When unstrained LaAlO3 (perovskite, R-3c) is measured, the band gap is 5.6 eV. When rhombohedral perovskite LaAlO3 ((10-10) biaxial strain, ε = +2%) is calculated with DFT-HSE06, the computed minimum direct band gap is 5.338 eV, the strain energy per atom is 8.369 meV atom⁻¹ and the mean biaxial stress (tension positive) is 7.077 GPa.
Experimentally, CuAlS2 (I-42d) has a band gap of 3.5 eV (optical absorption and thermoreflectance). We ran DFT-HSE06 on CuAlS2 [P63/mmc, no. 194] and found that its computed minimum direct band gap is 2.793 eV and its median optical transition energy is 7.377 eV.
We ran DFT-PBEsol on In2AlPAs2 [P3m1, no. 156] (P = 3 GPa) and found that its computed minimum direct band gap is 0.581 eV.
When Au2InBS4 [I-4] is calculated with DFT-HSE06, the computed minimum direct band gap is 1.354 eV.
We ran DFT-HSE06 on Lu4ZrSn3O14 [R-3m] (on the lattice of Lu4Sn3GeO14) and found that its computed minimum direct band gap is 5.022 eV.
When ordered InP0.6Sb0.4 [Imm2, no. 44] ((001) biaxial strain, ε = +1.5%) is calculated with DFT-HSE06, the computed minimum direct band gap is 0.287 eV.
We ran DFT-PBEsol on Hg2Cd3S3Se2 [Imm2, no. 44] (remark: doubtful: the gap is so narrow that the bands may be crossed or inverted) and found that its computed minimum direct band gap is 0.088 eV.
When CdWF6 [R-3, no. 148] is calculated with DFT-HSE06, the computed minimum direct band gap is 0.873 eV.
We ran evGW@r²SCAN on BaSnF6 [Fm-3m, no. 225] ((111) biaxial strain, ε = +0.8%) and found that its computed minimum direct band gap is 11.87 eV.
We ran evGW0@r²SCAN on Cs4KCuO2Te [P4/mmm] (on the lattice of Cs4KCuO2Se) and found that its computed minimum direct band gap is 2.058 eV.
We ran DFT-r2SCAN on RuIn3 [P42/mnm, no. 136] (uniaxial strain ε = -2.4% along [100]) and found that its computed minimum direct band gap is 0.808 eV.
We ran GW (G₀W₀@r²SCAN) on ordered Ge0.75Si0.25C [P-6m2, no. 187] and found that its computed minimum direct band gap is 2.159 eV.
We ran DFT-HSE06 on K2Cd2STeSe [Cm, no. 8] ((001) biaxial strain, ε = +0.75%) and found that its computed minimum direct band gap is 2.192 eV, its strain energy per atom is 0.228 meV atom⁻¹ and its mean biaxial stress (tension positive) is 0.244 GPa.
When CuBGeS4 [I-4, no. 82] is calculated with MS0, the computed minimum direct band gap is 1.989 eV.
When HgCd4S2Te3 [R3m, no. 160] is calculated with r²SCAN-L (remark: doubtful: the gap is so narrow that the bands may be crossed or inverted), the computed minimum direct band gap is 0.021 eV.
When C28H14O6 [P21/c, no. 14] (P = 8 GPa) is calculated with DFT-r2SCAN, the computed minimum direct band gap is 0.447 eV.
When Mg2HgZnS4 [I-42m] is calculated with DFT-PBEsol, the computed minimum direct band gap is 1.693 eV.
When SrLaAgSTe2 [Cmcm] is calculated with DFT-r2SCAN, the computed minimum direct band gap is 1.691 eV.
We ran DFT-HSE06 on Ba4Sr3MgGe4 [Pm, no. 6] (+2.25% (001) biaxial strain, out-of-plane dimension fixed) and found that its computed minimum direct band gap is 0.541 eV and its mean biaxial stress (tension positive) is 1.400 GPa.
Experimentally, unstrained Ta2O5 (Amm2) has a band gap of 4.0 eV (powder, diffuse reflectance). We ran GW (G₀W₀@HSE06) on Ta2O5 [P-1] (on the lattice of V2O5) and found that its computed minimum direct band gap is 5.595 eV.
When La3NbO7 [Cmcm, no. 63] (+1.2% shear, axes [001] and [100]) is calculated with MS1, the computed minimum direct band gap is 3.543 eV.
When Pb2Sc2O5 [P4/mmm] is calculated with DFT-PBEsol, the computed minimum direct band gap is 0.804 eV.
When Cd2Mg6S5Te3 [P3m1, no. 156] ((0001) biaxial strain, ε = -1%) is calculated with B3LYP, the computed minimum direct band gap is 1.684 eV.
We ran HSEsol on La2YScO6 [P21/c, no. 14] ((001) biaxial strain, ε = +1.6%) and found that its computed minimum direct band gap is 5.938 eV.
When Hf2ZrSnS8 [P1, no. 1] (P = 1 GPa) is calculated with r²SCANh, the computed minimum direct band gap is 1.626 eV.
When LaAsO3 [R3m, no. 160] (constrained to the LuAsO3 lattice) is calculated with PBEsol0+SOC, the computed minimum direct band gap is 5.537 eV, the elastic stiffness constant C11 is 167.4 GPa, the elastic stiffness constant C12 is 278.3 GPa, the elastic stiffness constant C13 is 122.1 GPa, the elastic stiffness constant C33 is 12.25 GPa and the elastic stiffness constant C44 is -11.78 GPa.
When ZrPt2Se3Te3 [P31m, no. 157] is calculated with HSE06+D3(BJ), the computed minimum direct band gap is 0.984 eV.
We ran AK13 on Cd6MgZnS6Se2 [Fmm2, no. 42] ((010) biaxial strain, ε = +2.4%) and found that its computed minimum direct band gap is 2.497 eV.
When unstrained Ga2SeTe2 (defect zincblende with ordered vacancy planes, F-43m) is measured, the band gap is 1.22 eV (optical transmission and reflectance). We ran DFT-PBEsol on Ga2SeTe2 [Imm2, no. 44] (+2.25% strain along [100], no Poisson relaxation) and found that its computed minimum direct band gap is 0.918 eV.
We ran TM on Al2Ti2O7 [C2/c, no. 15] (P = 3 GPa) and found that its computed minimum direct band gap is 3.636 eV.
In experiments on MgCu2SnS4 (I-42m), the band gap is 1.6 eV. We ran rSCAN on MgCu2SnS4 [P-42m, no. 111] and found that its computed minimum direct band gap is 0.546 eV.
We ran LAK on BiSbO4 [I41/amd, no. 141] (constrained to the BiVO4 lattice) and found that its computed minimum direct band gap is 3.167 eV.